{"formula": "cubic AgTi3", "sg": "Pm-3m, cubic", "xc": "GGA-PBEsol", "mass density [g/cm³]": 6.370, "average nearest-neighbour interatomic distance [Å]": 2.851, "unit-cell parameter a [Å]": 4.032, "⟨dNN⟩ (Ti site, 12-fold coordination) [Å]": 2.851}
{"formula": "hexagonal CdSiN2", "sg": "P-6m2, hexagonal", "xc": "PBE+D3(BJ)", "mass density [g/cm³]": 4.934, "average nearest-neighbour interatomic distance [Å]": 1.947, "unit-cell parameter a [Å]": 3.372, "unit-cell parameter c [Å]": 5.758, "⟨dNN⟩ (Cd site, 3-fold coordination) [Å]": 1.947}
{"formula": "trigonal InScYN3", "sg": "P-3m1, trigonal", "case": "P-3m1 atomic arrangement with 33% mixed pairs", "xc": "GGA-PBE", "mass density [g/cm³]": 6.149, "average nearest-neighbour interatomic distance [Å]": 2.339, "unit-cell parameter a [Å]": 3.356, "unit-cell parameter c [Å]": 16.10}
{"formula": "tetragonal TiGa2SrO6", "sg": "P4/mmm, tetragonal", "xc": "r²SCAN", "mass density [g/cm³]": 5.721, "average nearest-neighbour interatomic distance [Å]": 2.026, "unit-cell parameter a [Å]": 3.765, "unit-cell parameter c [Å]": 7.594, "⟨dNN⟩ (Ga site, 6-fold coordination) [Å]": 1.902}
{"formula": "Li3As", "sg": "Fm-3m", "xc": "GGA-PBE", "mass density [g/cm³]": 2.760, "average nearest-neighbour interatomic distance [Å]": 2.655, "unit-cell parameter a [Å]": 6.131, "⟨dNN⟩ (As site, 8-fold coordination) [Å]": 2.655, "measured": "a = 6.214 Å (powder X-ray diffraction); Li3As (Na3As type, P63/mmc): density = 2.45 g/cm³ (X-ray density)"}
{"formula": "aluminum arsenide (AlAs)", "case": "+1.5% [001] uniaxial strain", "xc": "GGA-PBE", "mass density [g/cm³]": 3.571, "average nearest-neighbour interatomic distance [Å]": 2.488, "minimum distance from Al to its nearest neighbors [Å]": 2.488, "distance from aluminum to the furthest atom in its first coordination sphere [Å]": 2.488, "average lateral strain [%]": -0.468, "measured": "unstrained AlAs (zincblende, F-43m): density = 3.76 g/cm³"}
{"formula": "SnCuO2", "sg": "P4mm", "xc": "PBE+D3(BJ)", "mass density [g/cm³]": 5.718, "average nearest-neighbour interatomic distance [Å]": 2.025, "unit-cell parameter a [Å]": 3.830, "unit-cell parameter c [Å]": 4.241, "⟨dNN⟩ (Cu site, 4-fold coordination) [Å]": 1.947}
{"formula": "rhombohedral RuZrN2", "sg": "R-3m, rhombohedral", "xc": "GGA-PBEsol", "mass density [g/cm³]": 8.851, "average nearest-neighbour interatomic distance [Å]": 2.173, "unit-cell parameter a [Å]": 3.286, "unit-cell parameter c [Å]": 13.26, "⟨dNN⟩ (Ru site, 6-fold coordination) [Å]": 2.148}
{"formula": "hexagonal Pb2SiC", "sg": "P-6m2, hexagonal", "xc": "r2SCAN+rVV10", "mass density [g/cm³]": 6.823, "average nearest-neighbour interatomic distance [Å]": 2.408, "unit-cell parameter a [Å]": 4.170, "⟨dNN⟩ (Pb site, 3-fold coordination) [Å]": 2.408}
{"formula": "BAlNSb", "sg": "Pmc21", "xc": "GGA-PBEsol", "mass density [g/cm³]": 4.211, "average nearest-neighbour interatomic distance [Å]": 1.858, "unit-cell parameter a [Å]": 3.470, "lattice parameter b [Å]": 8.322, "unit-cell parameter c [Å]": 4.740, "⟨dNN⟩ (Sb site, 2-fold coordination) [Å]": 2.470}
{"formula": "Pb3HfTi2O9", "sg": "P4/mmm", "xc": "GGA-PBEsol", "mass density [g/cm³]": 9.087, "average nearest-neighbour interatomic distance [Å]": 2.124, "unit-cell parameter a [Å]": 4.000, "unit-cell parameter c [Å]": 11.88, "⟨dNN⟩ (Hf site, 6-fold coordination) [Å]": 2.031}
{"formula": "rhombohedral CdSnSSe", "sg": "R3m, rhombohedral", "xc": "GGA-PBEsol", "mass density [g/cm³]": 4.731, "average nearest-neighbour interatomic distance [Å]": 2.635, "unit-cell parameter a [Å]": 4.109, "unit-cell parameter c [Å]": 24.64, "⟨dNN⟩ (Sn site, 4-fold coordination) [Å]": 2.903}
{"formula": "rhombohedral SrCdF2I2", "sg": "R-3m, rhombohedral", "xc": "GGA-PBEsol", "mass density [g/cm³]": 5.133, "average nearest-neighbour interatomic distance [Å]": 2.709, "unit-cell parameter a [Å]": 4.039, "unit-cell parameter c [Å]": 33.79, "⟨dNN⟩ (Cd site, 6-fold coordination) [Å]": 2.935}
{"formula": "Ta5Nb", "sg": "Pmm2", "xc": "GGA-PBEsol", "mass density [g/cm³]": 15.38, "average nearest-neighbour interatomic distance [Å]": 2.690, "unit-cell parameter a [Å]": 2.690, "lattice parameter b [Å]": 4.808, "unit-cell parameter c [Å]": 8.330, "average distance from the Ta site to its first coordination shell [Å]": 2.974}
{"formula": "orthorhombic SnHf3O8", "sg": "Amm2, orthorhombic", "xc": "LDA", "mass density [g/cm³]": 10.10, "average nearest-neighbour interatomic distance [Å]": 2.032, "unit-cell parameter a [Å]": 3.515, "lattice parameter b [Å]": 7.104, "unit-cell parameter c [Å]": 10.30, "⟨dNN⟩ (Sn site, 4-fold coordination) [Å]": 2.042}
{"formula": "Mo3TiS8", "sg": "P-6m2", "xc": "r2SCAN+D3(BJ)", "mass density [g/cm³]": 4.522, "average nearest-neighbour interatomic distance [Å]": 2.405, "unit-cell parameter a [Å]": 3.205, "unit-cell parameter c [Å]": 24.45, "⟨dNN⟩ (Ti site, 6-fold coordination) [Å]": 2.398}
{"formula": "rhombohedral GaIn3S6", "sg": "R3, rhombohedral", "xc": "GGA-PBE", "mass density [g/cm³]": 4.623, "average nearest-neighbour interatomic distance [Å]": 2.524, "unit-cell parameter a [Å]": 6.549, "unit-cell parameter c [Å]": 17.60, "⟨dNN⟩ (S site, 4-fold coordination) [Å]": 2.622}
{"formula": "Cd2SeTe", "sg": "R-3m", "xc": "r²SCAN", "mass density [g/cm³]": 7.003, "average nearest-neighbour interatomic distance [Å]": 2.915, "unit-cell parameter a [Å]": 4.153, "unit-cell parameter c [Å]": 20.54, "⟨dNN⟩ (Cd site, 6-fold coordination) [Å]": 2.948}
{"formula": "cubic TaSTe", "sg": "F-43m, cubic", "xc": "GGA-PBE", "mass density [g/cm³]": 7.521, "average nearest-neighbour interatomic distance [Å]": 2.595, "unit-cell parameter a [Å]": 10.64, "⟨dNN⟩ (Ta site, 3-fold coordination) [Å]": 2.429}
{"formula": "hexagonal diamond silicon", "xc": "GGA-PBEsol", "mass density [g/cm³]": 2.330, "average nearest-neighbour interatomic distance [Å]": 2.347, "unit-cell parameter a [Å]": 3.825, "unit-cell parameter c [Å]": 6.321, "⟨dNN⟩ (Si site, 4-fold coordination) [Å]": 2.351, "measured": "a = 3.8, c = 6.28 Å (δ, hP4, metastable, decompressed from β-Si); Si (diamond type, Fd-3m): density = 2.33 g/cm³"}
{"formula": "monoclinic Sc2Sb2Se3Te3", "sg": "Cm, monoclinic", "xc": "PBE+D3(BJ)", "mass density [g/cm³]": 6.064, "average nearest-neighbour interatomic distance [Å]": 2.773, "unit-cell parameter a [Å]": 13.71, "lattice parameter b [Å]": 3.842, "unit-cell parameter c [Å]": 9.912, "angle between the a and c axes of the conventional cell [degrees]": 91.99}
{"formula": "trigonal Pb2CGe", "sg": "P3m1, trigonal", "xc": "GGA-PBE", "mass density [g/cm³]": 8.057, "average nearest-neighbour interatomic distance [Å]": 2.447, "unit-cell parameter a [Å]": 4.099, "unit-cell parameter c [Å]": 7.068, "average distance from the Pb site to its first coordination shell [Å]": 2.420}
{"formula": "FeSi-type ruthenium monosilicide", "case": "(001) biaxial strain, ε = +3%", "xc": "GGA-PBEsol", "mass density [g/cm³]": 8.070, "average nearest-neighbour interatomic distance [Å]": 2.381, "minimum distance from Si to its nearest neighbors [Å]": 2.381, "distance from silicon to the furthest atom in its first coordination sphere [Å]": 3.019, "strain along the (001) plane normal [%]": -2.881, "measured": "unstrained RuSi (cubic, T^4, P213): density = 8.3 g/cm³"}
{"formula": "tetragonal hafnium disulphide (HfS2)", "sg": "I-42d, tetragonal", "xc": "PBE+D3(BJ)", "mass density [g/cm³]": 4.942, "average nearest-neighbour interatomic distance [Å]": 2.395, "unit-cell parameter a [Å]": 5.492, "unit-cell parameter c [Å]": 10.81, "shortest Hf–X distance (X any atom) [Å]": 2.395, "measured": "HfS2 (hexagonal, P-3m1): density = 6.03 g/cm³ (theoretical density)"}
{"formula": "HfCrCN", "sg": "P3m1", "xc": "GGA-PBEsol", "mass density [g/cm³]": 10.67, "average nearest-neighbour interatomic distance [Å]": 2.108, "unit-cell parameter a [Å]": 2.890, "unit-cell parameter c [Å]": 5.521, "⟨dNN⟩ (Cr site, 6-fold coordination) [Å]": 2.061}
{"formula": "rhombohedral ScAuSbCl", "sg": "R3m, rhombohedral", "case": "under 1.5 GPa pressure", "xc": "GGA-PBE", "mass density [g/cm³]": 6.400, "average nearest-neighbour interatomic distance [Å]": 2.729, "⟨dNN⟩ (Sc site, 6-fold coordination) [Å]": 2.949}
{"formula": "trigonal VSeTe", "sg": "P-3m1, trigonal", "xc": "rev-vdW-DF2", "mass density [g/cm³]": 6.264, "average nearest-neighbour interatomic distance [Å]": 2.561, "unit-cell parameter a [Å]": 3.450, "unit-cell parameter c [Å]": 13.25, "⟨dNN⟩ (V site, 6-fold coordination) [Å]": 2.599}
{"formula": "cubic MoMn", "sg": "Pm-3m, cubic", "xc": "LDA", "mass density [g/cm³]": 9.939, "average nearest-neighbour interatomic distance [Å]": 2.539, "unit-cell parameter a [Å]": 2.932, "⟨dNN⟩ (Mo site, 8-fold coordination) [Å]": 2.539}
{"formula": "tetragonal Pb2NaRbF6", "sg": "P4/mmm, tetragonal", "xc": "LDA", "mass density [g/cm³]": 5.587, "average nearest-neighbour interatomic distance [Å]": 2.428, "unit-cell parameter a [Å]": 4.357, "unit-cell parameter c [Å]": 9.972, "⟨dNN⟩ (F site, 2-fold coordination) [Å]": 2.349}
{"formula": "InAl3O6", "sg": "R-3", "xc": "GGA-PBE", "mass density [g/cm³]": 4.935, "average nearest-neighbour interatomic distance [Å]": 1.914, "unit-cell parameter a [Å]": 5.002, "unit-cell parameter c [Å]": 27.18, "⟨dNN⟩ (Al site, 6-fold coordination) [Å]": 1.965}
{"formula": "tetragonal Cd4SeTe3", "sg": "P-4m2, tetragonal", "xc": "GGA-PBEsol", "mass density [g/cm³]": 5.794, "average nearest-neighbour interatomic distance [Å]": 2.753, "unit-cell parameter a [Å]": 4.535, "⟨dNN⟩ (Cd site, 4-fold coordination) [Å]": 2.769}
{"formula": "rhombohedral manganese(II) titanate (MnTiO3)", "sg": "R3c, rhombohedral", "xc": "GGA-PBEsol", "remark": "not the ground state", "mass density [g/cm³]": 4.765, "average nearest-neighbour interatomic distance [Å]": 1.911, "unit-cell parameter a [Å]": 5.148, "unit-cell parameter c [Å]": 13.74, "⟨dNN⟩ (Ti site, 6-fold coordination) [Å]": 1.995, "measured": "density = 4.68 g/cm³ (LiNbO3 structure (MnTiO3-II)), a = 5.205, c = 13.699 Å (II, 298 K)"}